First-principles data

rhombohedral Cu₃Pd (#166); DFT (LDA); volume per atom: 11.7 Å3/atom [measured: Cu3Pd (P4/mmm): volume = 12.50 Å³/atom (diffraction)]
Ti3Pt3Pb2Si (P3m1); DFT-PBEsol; volume per atom: 19.1 Å3/atom
SC16 gallium monoarsenide; CHGNet 0.3.0+D3(BJ) (machine-learned potential); volume per atom: 20.6 Å3/atom [measured: GaAs (F-43m): volume = 22.59 Å³/atom (diffraction)]
tetragonal Sc₂Si (#129); BEEF-vdW; volume per atom: 20.2 Å3/atom
orthorhombic ordered Sn₀.₂Ge₀.₈ (#74); DFT-r2SCAN; volume per atom: 25.2 Å3/atom
FrCsAt2 (P4/mmm), -1.6% biaxial strain in the (001) plane; DFT-PBEsol; volume per atom: 49.0 Å3/atom
Tl3NbO4 (Imm2); DFT-r2SCAN; volume per atom: 21.4 Å3/atom
orthorhombic InCu₂ (#63); HISS; volume per atom: 15.2 Å3/atom